Simulation summary

- orthorhombic Bi1 Mn4 Sb3 (#25): DFT-r2SCAN largest atomic moment 3.95 μB, magnetisation 0.99 T, size of the spin polarisation at Fermi level 5 %, lead of parallel spins over the best other order 82 meV per magnetic atom
- tetragonal Ge2 O6 V1 (#136): r2SCAN+U largest atomic moment 0.82 μB, magnetisation 0.00 T, lead of parallel spins over the best other order -8 meV per magnetic atom
- tetragonal Eu2 Ge1 O4 (#139): r2SCAN+rVV10 (remark: the magnetic order is undecided) largest atomic moment 6.68 μB, magnetisation 1.83 T, size of the spin polarisation at Fermi level 88 %, lead of parallel spins over the best other order 3 meV per magnetic atom
- triclinic Ba4 Mn1 O5 (#2): r2SCAN+U largest atomic moment 3.83 μB, magnetisation 0.00 T, lead of parallel spins over the best other order -104.6 meV per magnetic atom
- monoclinic Ba1 Co1 Cu1 O3 (#15): DFT-r2SCAN largest atomic moment 1.67 μB, magnetisation 0.00 T, lead of parallel spins over the best other order -35 meV per magnetic atom
- orthorhombic Al2 Eu1 Pd1 (#63): DFT-r2SCAN largest atomic moment 6.78 μB, magnetisation 0.99 T, size of the spin polarisation at Fermi level 48 %, lead of parallel spins over the best other order 2 meV per magnetic atom
- tetragonal Co1 Cu3 La2 Si4 (#134): DFT-r2SCAN largest atomic moment 1.43 μB, magnetisation 0.00 T, size of the spin polarisation at Fermi level 0.0 %, lead of parallel spins over the best other order -11 meV per magnetic atom
- orthorhombic Cs4 Gd1 K1 Te4 (#23): DFT-PBE largest atomic moment 6.96 μB, magnetisation 0.15 T, lead of parallel spins over the best other order 0.0 meV per magnetic atom
- monoclinic lanthanum cobaltite (#15): r2SCAN+U largest atomic moment 2.90 μB
- rhombohedral Fe2 K1 O4 Tl1 (#148): r2SCAN+U largest atomic moment 3.66 μB, magnetisation 0.00 T, lead of parallel spins over the best other order -325 meV per magnetic atom
- rhombohedral Ge1 Mn1 Te3 (#160): r2SCAN+rVV10 largest atomic moment 3.77 μB, magnetisation 0.28 T, size of the spin polarisation at Fermi level 72 %, lead of parallel spins over the best other order 6 meV per magnetic atom
- triclinic Bi7 Cr3 Cs3 Sb2 (#1): DFT-r2SCAN largest atomic moment 3.23 μB, magnetisation 0.00 T, size of the spin polarisation at Fermi level 0.0 %
- HgCr2Se4 (P63mc): DFT-r2SCAN largest atomic moment 3.03 μB, magnetisation 0.45 T, lead of parallel spins over the best other order 3 meV per magnetic atom [observed: HgCr2Se4 (Fd-3m): ordered moment 3 μB (for Cr, 2 K, saturation magnetization per Cr ion); HgCr2Se4 (spinel, Fd-3m): saturation moment per atom 0.771 μB (4 K)]
- rhombohedral lanthanum monochloride (#166): DFT-r2SCAN largest atomic moment 0.27 μB, magnetisation 0.16 T, size of the spin polarisation at Fermi level 63 %, lead of parallel spins over the best other order -0.1 meV per magnetic atom
- monoclinic Fe2 Mo1 Na2 O5 (#5): r2SCAN+U largest atomic moment 4.00 μB, magnetisation 0.96 T, lead of parallel spins over the best other order -34 meV per magnetic atom
- tetragonal Cr2 O6 Ta1 (#136): DFT-PBE largest atomic moment 2.04 μB, magnetisation 0.61 T, size of the spin polarisation at Fermi level 100 %, lead of parallel spins over the best other order 28 meV per magnetic atom